Computed values

DFT-PBEsol predicts that CoAuCu2In8 (space group I4/mmm) (remark: without LO-TO splitting) has a top zone-centre optical mode of 204 1/cm.
DFT-PBEsol gives PbB2ZrO6 (space group R-3) a bulk modulus B0 of 112 GPa.
DFT-HSE06 predicts that CoCuO4 (space group Cmmm) (cell parameters taken from IrCuO4) has a net magnetic moment μ of 0.7 μB per atom.
DFT-PBEsol predicts that TiPd (space group P4/nmm) (cell parameters taken from TiAu) has a DOS near EF (about ±0.2 eV) of 1.132 states/eV per atom and a Fermi velocity averaged over the Fermi surface of 2.605 10⁵ m/s.
DFT-HSE06 gives AgAlGeO4 (space group I-4) ((001) in-plane biaxial strain of -1.2%) a calculated direct gap Eg,dir of 2.440 eV.
r2SCAN0 gives In2GaN3 (space group P3m1) a calculated direct gap Eg,dir of 1.988 eV.
HSE06@PBE gives AlGa2N3 (space group Cmc21) (-4.5% [001] uniaxial strain) a calculated direct gap Eg,dir of 4.012 eV. In the lab, AlGa2N3 (alloy, P63mc) shows a band gap of 4.09 eV (film, photoluminescence peak).
vdW-DF-cx predicts that C2H6O6 (space group P21/c) (under an applied pressure of 6 GPa) has a mean atomic volume of 7 Å³/atom. As measured, C2H6O6 (P21/c) at ambient pressure has a volume of 8.73 Å³/atom (100 K, diffraction).
PET-OMat-S (machine-learned potential) gives Ni4Zn5 (space group I4/mmm) a softest optical mode frequency at q = 0 (negative if unstable) of 117.0 1/cm.
DFT-HSE06 predicts that TiZnMg2 (space group P4/mmm) has a calculated energy gap of 0.0 eV.
DFT-HSE06 predicts that Zn3SSe2 (space group P3m1) has a calculated direct gap Eg,dir of 2.555 eV and a harmonic mean of the directional hole effective masses of 0.408 m_0.
DFT-HSE06 gives Au2In5 (space group C2/m) a mean atomic volume of 24 Å³/atom.
DFT-r2SCAN predicts that UPdSb2 (space group P4/nmm) (remark: not the ground state; doubtful) has a ΔEf of -0.6 eV/atom.
DFT-PBEsol predicts that Cs2CuBrCl6 (space group I4/mmm) (under +3% shear between [001] and [100]) has a calculated energy gap of 0.5 eV.
DFT-r2SCAN gives C11b niobium disilicide (space group I4/mmm) (under +4.5% shear between [100] and [001]) a DOS near EF (about ±0.2 eV) of 0.291 states/eV per atom, a Fermi velocity averaged over the Fermi surface of 7.237 10⁵ m/s, an energy relative to the unstrained structure of 17.06 meV atom⁻¹ and a shear component of the stress tensor of 8.441 GPa.
DFT-PBEsol predicts that MnCo3Pd (space group Imm2) ((010) in-plane biaxial strain of -2.4%) (remark: doubtful) has a net magnetic moment μ of 0.5 μB per atom.